Computed values

At the DFT-PBEsol level, the neutral Al vacancy (VAl) (6-fold site) in inverse spinel nickel aluminum oxide (space group #74) (28-atom cell, from the pure elements) (remark: doubtful: two programs disagree under PBEsol) shows a formation energy of 8.00 eV.

According to DFT-PBEsol, Se at the As position (SeAs) in B3As2Sb (space group #119) (1 in 10) (remark: doubtful) has a substitution energy of 1.58 eV.

According to HSEsol, the neutral Ga vacancy (VGa) (site 5 of 8) in a sheet of Ga4Te2SeS (32-atom cell) (remark: doubtful) has an ionization potential of 5.73 eV.

According to rev-vdW-DF2, HfCuGe2(1 0 1) surface (space group #129) (10.4 Å film) has a density of states within about 0.2 eV of the Fermi level of 0.514 states/eV per atom.

At the DFT-HSE06 level, La substituting for Ca (next to 8 Ge and 4 Pt) in Ca2PtGe3 (space group P6/mmm) (1 in 8) shows a density of states within about 0.4 eV of the Fermi level of 0.226 states/eV per atom.

At the rMS-RPBEl level, the (100) surface of Zn2Cr3O8 (space group C2/m) (9.5 Å film) shows a net magnetic moment of 0.46 μB per atom.

According to optPBE-vdW, the neutral Ag vacancy (VAg) in Sr2Au3Ag (space group #8) (24-atom cell) has a density of states within about 0.4 eV of the Fermi level of 0.324 states/eV per atom.

According to SOGGA, Ta2Co (space group I4/mcm) has a density of states within about 0.4 eV of the Fermi level of 0.927 states/eV per atom.

At the DFT-HSE06 level, the (110) surface of TiMnIrSn (space group F-43m) (4.4 Å film) (remark: doubtful) shows a work function of 4.37 eV.

According to PET-OMat-S (machine-learned potential), Cr2SnSi3 (space group #5) (remark: doubtful: the cell and its end members may not have kept one structure) has an energy of mixing from CrSi2 and CrSn2 in the Fddd structure of 248.6 meV/atom.

According to revTPSS, a 2D slab of W2S3Se (space group #7) (1 layer) (remark: doubtful) has an ionization potential of 5.39 eV.

According to DFT-r2SCAN, Sn substituting for Sb (site 3 of 3) in Mo2Sb3 (space group C2/m) (1 in 18) (remark: doubtful: the average over energy may be far from the value at the Fermi level itself, and can even change the other way) has a density of states within about 0.4 eV of the Fermi level of 0.447 states/eV per atom.

At the DFT-r2SCAN level, the neutral Zr vacancy (VZr) in ZrNbZn6 (space group #123) (32-atom cell) shows a mean outward shift of the defect site's first shell of neighbours of -0.103 Å and a largest shift of a host atom of 0.132 Å.

According to DFT-PBEsol, Hf3Si2 (space group #127) has a lattice constant a of 6.979 Å and a lattice constant c of 3.606 Å. Experiment gives it a = 6.982 Å (powder, Debye-Scherrer X-ray diffraction).

At the DFT-HSE06 level, Pb at the Sc position (PbSc) in Sc3GaO6 (space group #148) (1 in 12) shows a computed widest gap near the Fermi level of 2.459 eV, a computed gap between filled and empty levels of 0.993 eV, a net spin moment of the cell of 1 μB and a largest spin moment on one atom of 0.213 μB.

According to r2SCAN+rVV10, Y4Co4InGa (space group #5) has a net magnetic moment of 0.19 μB per atom.

At the r2SCAN+SOC level, η-AuSn4(1 0 0) surface (space group #68) (13.1 Å film) (remark: doubtful: it includes the strain energy of another functional's geometry) shows a surface energy of 0.52 J/m².

At the DFT-r2SCAN level, a neutral Al vacancy (site 5 of 5) in Al5BN3As3 (space group P3m1) (48-atom cell, from the pure elements) shows a formation energy of 0.05 eV.

At the DFT-r2SCAN level, TiSnS4(0 1 0) surface (space group #14) (9.2 Å film) shows a computed band gap of 0.46 eV.

At the SevenNet-l3i5 (machine-learned potential) level, a neutral O vacancy in MgCdO2 (space group I-42d) (32-atom cell, from the pure elements) shows a formation energy of 3.91 eV.

At the WC level, Pt4Ag2Se5S (space group #8) (remark: doubtful: it includes the strain energy of another functional's geometry) shows an energy of mixing from Pt2AgSe3 and Pt2AgS3 in the P-3m1 structure of 3.276 meV/atom.

According to MACE-MPA-0 (machine-learned potential), WCo4Al (space group #164) has a formation energy of -0.09 eV per atom.

At the r2SCAN-L level, Mg2HgS3 (space group #43) (remark: doubtful: it includes the strain energy of another functional's geometry) shows a formation energy of -1.11 eV per atom.

According to MACE-MPA-0 (machine-learned potential), Sc at the Cu position (ScCu) in 3R-cuprous aluminate (1 in 16) has a substitution energy of -2.27 eV.